| crystal | symmetry | system | functional | V/N [A^3/atom] | measured |
|---|---|---|---|---|---|
| RuIrO$_4$ (ruthenium iridium oxide) | Cmmm | - | rSCAN | 11 | - |
| α-Ti$_3$C$_2$Si | - | at 1.5 GPa | DFT (PBEsol) | 12 | Ti3C2Si (P63/mmc) at ambient pressure: volume 12.06 Å³/atom (diffraction) |
| Sr2CoWO6 | Fm-3m | - | r2SCAN meta-GGA | 12 | Sr2CoWO6 (P21/c): volume 12.39 Å³/atom (diffraction) |
| W2Mo2CrN5 | P3m1 | - | MACE-MPA-0 (machine-learned potential) | 10 | - |